Simulation summary

## AgInAsCl (space group P3m1), (0001) in-plane biaxial strain of -2%
HSE06@PBE results
calculated minimum direct band gap: 0.973 eV

## cubic CsPbCl3 (space group Pm-3m)
HSE06@PBE results
calculated minimum direct band gap: 2.908 eV

## ordered Mg0.25Hg0.75S (space group Pm)
HSE06@PBE results
calculated minimum direct band gap: 1.172 eV

## antifluorite Be2C
LDA results
calculated minimum direct band gap: 4.111 eV

## BaBrI (space group P3m1)
GW (G0W0@LDA) results
calculated minimum direct band gap: 5.720 eV
lab value: BaBrI (Pnma): band gap = 5.58 eV (measured exciton peak)

## Cu2Se (space group Pn-3m), at 3 GPa
HSE06 results
calculated minimum direct band gap: 2.834 eV
lab value: Cu2Se (fluorite, Fm-3m) at ambient pressure: band gap = 1.2 eV (300 K, direct, uncertain)

## ordered Ta1.5Nb0.5O5 (space group Pmm2)
LDA results
calculated minimum direct band gap: 2.383 eV

## ordered In0.2Ga0.8P0.8Sb0.2 (space group R3m)
HSE06 results
calculated minimum direct band gap: 0.401 eV